Computed values

Task: estimate the SCAN result for GaN.
Answer: theoretical min. direct gap 2.231 eV
In experiments on it, the band gap is 3.39 eV (bulk).

Task: estimate the HSE06@PBE result for Ga3In2P2As3 in Cm, #8 (+1.5% biaxial strain in the (010) plane, other dimensions held).
Answer: theoretical min. direct gap 0.920 eV

Task: estimate the DFT-r2SCAN result for TiSnPb2O6 in Amm2, #38.
Answer: theoretical min. direct gap 2.681 eV

Task: estimate the DFT (LDA) result for hexagonal ZnTe in P6_3mc, #186 (+3% biaxial strain in the (0001) plane).
Answer: theoretical min. direct gap 0.882 eV
When ZnTe (P63mc) is measured, the band gap is 2.3 eV (nanostructure, micro-photoluminescence of single nanowires at room temperature).

Q: What does DFT-PBE give for ceria (CeO2) in Fm-3m, #225 (+1% uniaxial strain along [110])?
A: The theoretical min. direct gap is 1.921 eV.
Measurements on unstrained CeO2 (cubic fluorite, Fm-3m) find a smallest direct gap of 3.27 eV (powder, UV-vis absorption).

Q: What does DFT-PBE give for orthorhombic perovskite TiBaO3 (-1.5% uniaxial strain along [010])?
A: The theoretical min. direct gap is 2.658 eV.
Measurements on unstrained TiBaO3 (tetragonal, P4mm) find a smallest direct gap of 3.05 eV (single crystal, 298 K, from k^2 extrapolation, optical absorption edge).

Q: What does GW (G₀W₀@PBE) give for LiKHI in P4mm, #99 (+3% biaxial strain in the (100) plane)?
A: The theoretical min. direct gap is 5.593 eV.

Task: estimate the DFT-PBEsol result for MgSiO3 in R3c.
Answer: theoretical min. direct gap 5.097 eV
Measurements on MgSiO3 (enstatite, Pbca) find a band gap of 8.8 eV (300 K, normal-incidence specular reflectance).

Task: estimate the PBE+D3 result for Ga4CaBaO8 in Imm2, #44 (+2% biaxial strain in the (001) plane, other dimensions held).
Answer: theoretical min. direct gap 3.111 eV

Task: estimate the GLLB-SC result for MgCd2HgSe4 in Pmm2 (-1.5% uniaxial strain along [010]).
Answer: theoretical min. direct gap 1.314 eV

Q: What does HSE06@PBE give for a 2D slab of Ga2SeS (-0.5% biaxial strain in its plane)?
A: The theoretical min. direct gap is 3.571 eV.

Q: What does GW (G₀W₀@PBE) give for rock-salt NaBr in Fm-3m?
A: The theoretical min. direct gap is 6.852 eV.
In experiments on it, the band gap is 7.5 eV (NaCl structure, approximate value).